{"formula": "ZnMgSe2", "sg": "Pmc21", "xc": "PBEsol", "volume [Å³ per atom]": 24}
{"formula": "BaCuTe2", "sg": "P4/nmm", "xc": "r2SCAN", "volume [Å³ per atom]": 31}
{"formula": "Cs4RbKBi2", "sg": "P-62m", "xc": "r2SCAN", "volume [Å³ per atom]": 55}
{"formula": "LaCuCdAs2", "sg": "P3m1", "xc": "HSE06", "volume [Å³ per atom]": 23}
{"formula": "Sr2Cu2ZnO2S2", "sg": "I4/mmm", "xc": "r2SCAN", "volume [Å³ per atom]": 16}
{"formula": "Fe2Pb", "sg": "P-3m1", "xc": "PET-OMat-S (machine-learned potential)", "volume [Å³ per atom]": 16}
{"formula": "Sc2Al3SiGe", "sg": "P1", "xc": "r2SCAN", "volume [Å³ per atom]": 17}
{"formula": "Ti4N3", "sg": "I4/mmm", "case": "under 5 GPa pressure", "xc": "SevenNet-0 (machine-learned potential)", "volume [Å³ per atom]": 11}
{"formula": "Ag10Te4SeS", "sg": "C2", "xc": "PBEsol", "volume [Å³ per atom]": 24}
{"formula": "Co2Ag3", "sg": "R-3m", "xc": "r2SCAN", "volume [Å³ per atom]": 15}
{"formula": "CoPdNi", "sg": "Imm2", "xc": "PBEsol", "volume [Å³ per atom]": 12}
{"formula": "TiMo2TaSi4", "sg": "Pmm2", "case": "+2.4% (100) biaxial strain", "xc": "PBEsol", "volume [Å³ per atom]": 15}
{"formula": "cinnabar (HgS)", "sg": "P3221", "case": "at 2 GPa", "xc": "LDA", "volume [Å³ per atom]": 20, "measured": "HgS (P3221) at ambient pressure: volume 23.55 Å³/atom (diffraction)"}
{"formula": "spinel MgTi2O4", "case": "-2.4% (111) biaxial strain", "xc": "r2SCAN", "volume [Å³ per atom]": 11}
{"formula": "CGa4F6O", "sg": "R3m", "case": "under 1 GPa pressure", "xc": "HSE06+D3", "volume [Å³ per atom]": 18}
{"formula": "Ca2FeO3Cl", "sg": "P4/nmm", "xc": "r2SCAN", "volume [Å³ per atom]": 14, "measured": "volume 14.44 Å³/atom (diffraction)"}
{"formula": "SrTlO6I", "sg": "P312", "xc": "HSE06", "volume [Å³ per atom]": 15}
{"formula": "In3GaTe4", "sg": "Pmmm", "xc": "r2SCAN", "volume [Å³ per atom]": 29}
{"formula": "Li10GeP2S12", "sg": "P42mc", "xc": "HSE06", "volume [Å³ per atom]": 19}
{"formula": "Ba2CuO3", "sg": "Immm", "case": "-0.8% (001) biaxial strain", "xc": "PBEsol", "volume [Å³ per atom]": 16}
{"formula": "NiSn", "sg": "C2/m", "xc": "LDA", "volume [Å³ per atom]": 16, "measured": "NiSn (P63/mmc): volume 18.18 Å³/atom (diffraction)"}
{"formula": "SrZrO3", "sg": "Cmcm", "case": "under 2.5 GPa pressure", "xc": "PET-MAD-S 1.6 (machine-learned potential)", "volume [Å³ per atom]": 14, "measured": "SrZrO3 (Pnma) at ambient pressure: volume 13.79 Å³/atom (diffraction)"}
{"formula": "Zr2Sn3Se10", "sg": "C2/m", "xc": "LDA", "volume [Å³ per atom]": 25}
{"formula": "CuNCO", "sg": "P21/m", "case": "-0.75% (001) biaxial strain", "xc": "r2SCAN+D3(BJ)", "volume [Å³ per atom]": 13}